Calculated properties

We ran r²SCAN on tetragonal LaAcTa2O8 [I-4, No. 82] and found that its theoretical band gap is 5.33 eV.
When orthorhombic MgCuAs [Pnma, No. 62] is calculated with HSE, the theoretical band gap is 0.22 eV.
When triclinic SOCl3 [P1, No. 1] is calculated with r²SCAN, the theoretical band gap is 2.84 eV.
We ran LDA on rhombohedral LuVCo2Sb2 [R3m, No. 160] and found that its theoretical band gap is 0.61 eV.
When monoclinic Sr2CaTeO6 [C2/m, No. 12] is calculated with r²SCAN, the theoretical band gap is 4.29 eV. In experiments on Sr2CaTeO6 (monoclinic double perovskite, P21/c), the band gap is 3.75 eV (ceramic, UV-vis diffuse reflectance).
When tetragonal LiAlO2 [I-42d, No. 122] is calculated with HSE, the theoretical band gap is 6.97 eV.
We ran DD-RSH-CAM with spin-orbit coupling on tetragonal NaBaAs [P4/nmm, No. 129] and found that its theoretical band gap is 1.05 eV.
When CaFe2O4-type SrIn2O4 is calculated with r²SCANh, the theoretical band gap is 3.44 eV. Experiment gives it an optical gap of 3.8 eV (from a Tauc plot, at an unstated temperature, by diffuse reflectance, on a powder).
When trigonal CaAl2Si2O8 [P-3c1, No. 165] is calculated with r²SCAN, the theoretical band gap is 5.51 eV.
We ran r²SCAN on hexagonal CaCoNi4 [P6/mmm, No. 191] and found that its theoretical band gap is 0.00 eV.
We ran HSE on monoclinic CdB2O4 [C2/c, No. 15] and found that its theoretical band gap is 5.24 eV.
We ran evGW0 on β-B2O3 and found that its theoretical band gap is 12.20 eV. Measurements on B2O3 (amorphous) find an optical gap of 7.2 eV (UV absorption edge).
We ran DD-r²SCANH on Si3ON3H [Pm] and found that its theoretical band gap is 8.20 eV.
We ran HSE on tetragonal Rb2HgTeO4 [P4/mmm, No. 123] and found that its theoretical band gap is 2.31 eV.
We ran r²SCANh on monoclinic LuNbO4 [P2/c, No. 13] and found that its theoretical band gap is 4.77 eV.
We ran HSE on tetragonal Cs2LiYSb2 [P4_2/nmc, No. 137] and found that its theoretical band gap is 2.05 eV.
When KMgCr2F9 [P3m1] is calculated with r²SCAN+U, the theoretical band gap is 3.66 eV.
We ran HSE on hexagonal CsRhO2 [P6_3/mmc, No. 194] and found that its theoretical band gap is 2.81 eV.
We ran GGA-PBE on Na3(BF4)I2 [P21] and found that its theoretical band gap is 3.60 eV.
We ran DD-r²SCANH with spin-orbit coupling on rhombohedral CsAsF6 [R-3m, No. 166] and found that its theoretical band gap is 12.42 eV.
We ran HSE on Rb2CdF4 [I4/mmm] and found that its theoretical band gap is 5.91 eV.
We ran HSE on rhombohedral NaLuSe2 [R-3m, No. 166] and found that its theoretical band gap is 2.79 eV.
When monoclinic Li10Be2O7 [C2, No. 5] is calculated with GGA-PBE, the theoretical band gap is 4.55 eV.
We ran GGA-PBE on Cs2Li3GaS4 [C222] and found that its theoretical band gap is 2.94 eV.